Computed values

Ca3SeC3 (P-6m2, no. 187); WC; calculated lowest direct bandgap 1.912 eV
Ca4N2ClI (P-6m2); DFT-LDA; calculated lowest direct bandgap 2.409 eV
ordered Hg0.125Zn0.875Se (P3m1, no. 156), in the HgZn7S8 lattice; RS-DDH; calculated lowest direct bandgap 1.843 eV
SnCa2Se3 (P-3m1, no. 164), in the Ca2SnS3 lattice; HSE06 hybrid DFT; calculated lowest direct bandgap 1.729 eV
SrCd4O5 (I4/m, no. 87); GW (G0W0 from r²SCAN); calculated lowest direct bandgap 1.948 eV
SnHf2S3Se3 (P3m1, no. 156), biaxial ε_∥ = -3%, (0001) plane; r2SCAN meta-GGA; calculated lowest direct bandgap 1.436 eV
Sc2RbCl7 (Cmmm, no. 65), biaxial ε_∥ = +1.5%, (001) plane; DD-PBE0; calculated lowest direct bandgap 5.033 eV
rock-salt CdO; HISS; calculated lowest direct bandgap 3.402 eV; vs experimental value: smallest direct gap = 2.22 eV (polycrystal, optical, degenerate n-type, annealed at 800 C, Burstein-shifted, photocurrent spectroscopy)
BeMgCsF5 (P1, no. 1); DFT (PBEsol); calculated lowest direct bandgap 6.264 eV
GaAlO2Cl2 (Pmm2, no. 25), in the AlInO2Cl2 lattice; HSE06+D3; calculated lowest direct bandgap 5.673 eV
CsAuMgTe2 (Cmme), +3% biaxial strain in the (010) plane, other dimensions held; WC; calculated lowest direct bandgap 2.389 eV
PtAg2F6 (R-3, no. 148), +1.5% shear, axes [1-100] and [0001]; r²SCAN+SOC; calculated lowest direct bandgap 2.693 eV
ordered Si0.5Ge0.5 (P-3m1, no. 164), +1.5% biaxial strain in (0001), no Poisson relaxation; M05; calculated lowest direct bandgap 1.482 eV
PSeCl (P3m1, no. 156); rVV10; calculated lowest direct bandgap 0.825 eV
Ta2ScLuO8 (I-4m2, no. 119); M06-SX; calculated lowest direct bandgap 6.279 eV
Au3Na2KSbP (R3m, no. 160); MVS; calculated lowest direct bandgap 0.863 eV
Rb2SICl3Br2 (Fmm2, no. 42); DD-r²SCANH; calculated lowest direct bandgap 3.133 eV
Ce2N2S (P-3m1, no. 164); MGGAC; calculated lowest direct bandgap 1.417 eV
Ge6S2SeTe3 (C2/m, no. 12); HSE06 hybrid DFT; calculated lowest direct bandgap 0.486 eV
Pb2BeMgAs4 (I-4, no. 82); SCAN0; calculated lowest direct bandgap 0.977 eV
Ag2GeSeTe (P2_1/m, no. 11); revM06; calculated lowest direct bandgap 2.183 eV
Al3Ga2P3As2 (R3m, no. 160), biaxial ε_∥ = +0.5%, (0001) plane; r²SCAN+rVV10; calculated lowest direct bandgap 1.763 eV
ordered Ge0.5Si0.5C (P-6m2, no. 187), +1.5% axial strain along [1-100] at fixed cross-section; revPBE0; calculated lowest direct bandgap 3.054 eV
BiYNa2O4 (P2/m, no. 10), pressure: 5 GPa; WC; calculated lowest direct bandgap 2.435 eV
Ga2SSeTe (Cm, no. 8); DD-RSH-CAM; calculated lowest direct bandgap 1.913 eV
Pb6CdSe7 (I4/mmm), -0.5% biaxial strain in the (110) plane; HSE06 hybrid DFT; calculated lowest direct bandgap 0.907 eV; strain energy E_s 0.586 meV/atom; mean in-plane stress (negative in compression) -0.656 GPa
RbIO3 (R3m), on the lattice of CsIO3; GW (G0W0 from PBE); calculated lowest direct bandgap 5.305 eV; vs experimental value: unstrained RbIO3 (R3m): band gap = 4.0 eV (powder)
Zn5CdSSe5 (Pm, no. 6); MN15-L; calculated lowest direct bandgap 1.956 eV
SnB2TiO6 (R-3); HISS; calculated lowest direct bandgap 3.922 eV
Cu2SiS3 (Cmc2_1, no. 36); HISS; calculated lowest direct bandgap 3.141 eV; vs experimental value: Cu2SiS3 (Cc): band gap = 2.56 eV (powder)
CdZn3Se3Te (P3m1), -0.75% uniaxial strain along [11-20]; B1WC; calculated lowest direct bandgap 0.620 eV
WSnCaO6 (P312, no. 149); HSE06 hybrid DFT; calculated lowest direct bandgap 4.309 eV; reciprocal of the direction-averaged inverse hole effective mass 4.135 m0